First-principles data

[DFT-r2SCAN] rhombohedral InGaO₃ (No. 161): volume per atom = 11.0 Å³/atom; vs measured: InGaO3 (P63/mmc): volume = 11.42 Å³/atom (diffraction)
[PET-OMat-S (machine-learned potential)] Si2GeSn (P3m1), -2% biaxial strain in the (10-10) plane: volume per atom = 24.1 Å³/atom